Simulation summary

formula  space group  system  method  result  measured
H4 Na2 Ni1 O10 Se2  P-1  (100)-plane biaxial strain: -1%  DFT-PBE  lattice constant a 5.613 Å; lattice constant b 5.948 Å; lattice constant c 7.252 Å; density 3.372 g/cm³; mean distance to the nearest neighbour 1.554 Å; shortest distance from Se to its first shell of neighbours 1.651 Å  H4 Na2 Ni1 O10 Se2 (P-1): a = 5.912, b = 7.182, c = 5.511 Å (structure determination, on the paper's own axes)
La3Ti2RuO9  P4/mmm  at 16 GPa  DFT (LDA)  lattice constant a 3.824 Å; lattice constant c 11.30 Å; density 7.613 g/cm³; mean distance to the nearest neighbour 2.033 Å; mean distance from the Ru site to its 6 nearest neighbours 1.914 Å  -